MgBeS2 [Pna21] by HSE06 => theoretical band gap 5.14 eV
byströmite (MgSb2O6) by r2SCAN => energy of formation -1.95 eV per atom [expt.: formation enthalpy = -1743 kJ/mol, or -2.007 eV/atom (bystromite (tetragonal), powder, 298.15 K, high-temperature oxide melt solution calorimetry)]